Computed values

PBE predicts that A15 V$_3$Si (space group Pm-3n) has a spin contribution to the V magnetic moment of 0.00 Bohr magnetons. AM05 gives A15 V$_3$Ga a spin contribution to the V magnetic moment of 0.00 Bohr magnetons. r²SCANh predicts that layered LiVO2 (space group R-3m) has a spin contribution to the V magnetic moment of 1.48 Bohr magnetons. PBE0 gives MoPt2-type VPt$_2$ a spin contribution to the V magnetic moment of 1.66 Bohr magnetons. r²SCAN+D3 predicts that 1T-VSe$_2$ has a spin contribution to the V magnetic moment of 1.23 Bohr magnetons. vdW-DF3-opt2 predicts that rocksalt VO has a spin contribution to the V magnetic moment of 1.70 Bohr magnetons. r²SCANh predicts that BaV6O11 (space group P63/mmc) has a spin contribution to the V magnetic moment of 1.48 Bohr magnetons. r²SCAN+D4 predicts that Heusler Ni$_2$VSn has a spin contribution to the V magnetic moment of 1.55 Bohr magnetons. optB88-vdW gives rocksalt VN a spin contribution to the V magnetic moment of 0.00 Bohr magnetons. RPBE predicts that VMoO$_5$ (space group P4/n) has a spin contribution to the V magnetic moment of 0.53 Bohr magnetons. Measurements on it find an ordered moment of 0.41 μB (for V, 2 K, neutron powder diffraction). optB88-vdW gives NaV$_2$O$_4$ (space group C2/c) a spin contribution to the V magnetic moment of 0.00 Bohr magnetons. B3LYP predicts that VOCl (space group Pmmn) (remark: it relaxed far from the starting structure) has a spin contribution to the V magnetic moment of 1.53 Bohr magnetons. Experimentally, it has an ordered moment of 1.48 μB (orthorhombic, for V, 4 K). PBE+U predicts that lacunar spinel GaV$_4$Se$_8$ (space group F-43m) has a spin contribution to the V magnetic moment of 1.89 Bohr magnetons. BEEF-vdW gives V$_4$O$_7$ (space group P-1) a spin contribution to the V magnetic moment of 1.32 Bohr magnetons. r²SCAN0 gives VCl$_3$ (space group R-3) a spin contribution to the V magnetic moment of 1.76 Bohr magnetons. vdW-DF-cx gives α-VIr (space group Cmmm) a spin contribution to the V magnetic moment of 0.00 Bohr magnetons. revPBE+D3 gives full-Heusler Ru$_2$VGe a spin contribution to the V magnetic moment of 0.87 Bohr magnetons. HSEsol predicts that TiAl3-type VPt$_3$ has a spin contribution to the V magnetic moment of 1.66 Bohr magnetons and a spin contribution to the Pt magnetic moment of 0.25 Bohr magnetons. Measurements on VPt3 (phase not stated) find an ordered moment of 1 μB (for V, 1.7 K, atomically ordered). HSE06 gives CdI2-type VCl2 (space group P-3m1) a spin contribution to the V magnetic moment of 2.49 Bohr magnetons. rev-vdW-DF2 predicts that V$_5$Ge$_3$ (space group I4/mcm) has a spin contribution to the V magnetic moment of 0.00 Bohr magnetons. RPBE gives D022 VNi$_3$ a spin contribution to the V magnetic moment of 0.00 Bohr magnetons and a spin contribution to the Ni magnetic moment of 0.00 Bohr magnetons. PBEsol predicts that tetragonal V$_5$Si$_3$ has a spin contribution to the V magnetic moment of 0.00 Bohr magnetons. BEEF-vdW gives C15 ZrV$_2$ (space group Fd-3m) a spin contribution to the V magnetic moment of 0.00 Bohr magnetons. PBE+D3 gives VCo$_3$ (space group P6$_3$/mmc) a spin contribution to the V magnetic moment of 0.00 Bohr magnetons and a spin contribution to the Co magnetic moment of 0.00 Bohr magnetons.